Simulation summary

crystal	space group	case	experiment	functional	remark	result
Cd<sub>3</sub>Pr	#166	+2% biaxial strain in the (0001) plane, other dimensions held	-	DFT (PBE)	-	net magnetic moment 0.00 μB per atom
ordered InTe<sub>0.5</sub>Se<sub>0.25</sub>S<sub>0.25</sub>	#156	-1.5% biaxial strain in the (0001) plane	-	PBE+D3(BJ)	-	energy relative to the unstrained cell 3.335 meV/atom; mean in-plane stress, positive in tension -1.035 GPa
LuTiSi2O7	C2/c	-	-	DFT (PBEsol)	-	largest spin moment on one atom 0.884 μB
ordered Sc<sub>0.25</sub>In<sub>0.5</sub>Ga<sub>0.25</sub>N	#8	at 5 GPa	-	HSE06 hybrid DFT	-	theoretical smallest direct gap 2.252 eV
Sn3GeO8	C2/m	+4.5% biaxial strain in the (010) plane	-	DFT-LDA	-	hole mass (harmonic mean over directions) 1.642 m_e
Zn<sub>3</sub>Sb<sub>2</sub>	#224	-	-	AM05	-	theoretical band gap 0.00 eV
ordered NaCl<sub>0.6</sub>I<sub>0.4</sub>	#12	-0.5% biaxial strain in the (001) plane	-	DFT (PBE)	-	longest distance from Na to its first shell of neighbours 3.298 Å; strain normal to the (001) plane 0.393 %
BaTiO<sub>3</sub>	#194	-	BaTiO3 (R3m): volume = 12.84 Å³/atom (diffraction)	SevenNet-l3i5 (machine-learned potential)	-	volume 14.0 Å³ per atom
Si-XII	-	-	Si (Fd-3m): volume = 20.02 Å³/atom (298 K, diffraction)	PET-MAD-S 1.6 (machine-learned potential)	-	volume 18.2 Å³ per atom
Cd4Se3Te	P3m1	-3% uniaxial strain along [0001]	-	bond-order (force field)	without LO-TO splitting	highest zone-center phonon frequency 224 cm⁻¹
ordered TaAs<sub>0.5</sub>P<sub>0.5</sub>	#44	-1.5% biaxial strain in the (001) plane	-	DFT (PBE)	-	lattice constant a 3.328 Å; lattice constant b 3.369 Å; lattice constant c 11.77 Å; density 11.77 g/cm³; mean distance to the nearest neighbour 2.546 Å; shortest distance from As to its first shell of neighbours 2.593 Å
TlBPAs	#160	-	-	PET-OMAD-S (machine-learned potential)	-	volume 19.7 Å³ per atom
FeMn<sub>2</sub>Ni	#123	on the lattice of FePt2Ni	-	DFT (PBE)	-	density of states within about 0.2 eV of the Fermi level 1.106 states/eV per atom; mean Fermi velocity 2.584 10⁵ m/s; spin polarisation near the Fermi level -35.43 %; largest spin moment on one atom 3.437 μB
Pd3Ag	Cmmm	-	-	DFT (PBE)	-	density of states within about 0.2 eV of the Fermi level 1.083 states/eV per atom; mean Fermi velocity 3.407 10⁵ m/s
Li<sub>2</sub>SnMoO<sub>6</sub>	#148	-3% biaxial strain in the (0001) plane	-	DFT-LDA	-	lowest optical phonon at the zone centre (negative if imaginary) 176.6 cm⁻¹
Zr<sub>3</sub>MoSe<sub>4</sub>Te<sub>4</sub>	#156	on the lattice of W3MoSe4Te4	-	rev-vdW-DF2	-	theoretical band gap 0.00 eV
ordered Mg<sub>0.5</sub>Cd<sub>0.5</sub>Te	#115	-2.4% uniaxial strain along [001]	-	DFT (PBEsol)	-	energy relative to the unstrained cell 1.294 meV/atom; uniaxial stress, positive in tension -0.483 GPa
FeCo2NiB2	Cm	+2% biaxial strain in the (010) plane	-	WC	doubtful: the average over energy may be far from the value at the Fermi level itself, and can even change the other way	density of states within about 0.2 eV of the Fermi level 1.105 states/eV per atom
GaBAs<sub>2</sub>	#115	-	-	DFT (PBE)	doubtful	mean electronic relative permittivity 13.60
ordered SnW<sub>0.5</sub>Mo<sub>0.5</sub>S<sub>4</sub>	#25	-	-	DFT-LDA	doubtful: it includes the strain energy of another functional's geometry	formation energy -0.43 eV per atom
wurtzite GaAs	-	-	GaAs (zincblende, F-43m): electron mass = 0.068 m_e	DFT (PBEsol)	-	mean electron effective mass 0.03 electron masses
cubic Si<sub>3</sub>N<sub>4</sub>	-	-1.2% biaxial strain in the (001) plane	-	PET-OMat-S+D3(BJ) (machine-learned potential)	-	energy relative to the unstrained cell 4.604 meV/atom; mean in-plane stress, positive in tension -7.522 GPa
NbAs	#109	-	a = 3.452, c = 11.68 Å (NbAs type), density = 7.93 g/cm³ (tetragonal)	DFT (PBEsol)	-	lattice constant a 3.439 Å; lattice constant c 11.59 Å; density 8.132 g/cm³; mean distance to the nearest neighbour 2.602 Å
PbPd3Te4	Pmmm	-	-	LAK	-	density of states within about 0.2 eV of the Fermi level 0.297 states/eV per atom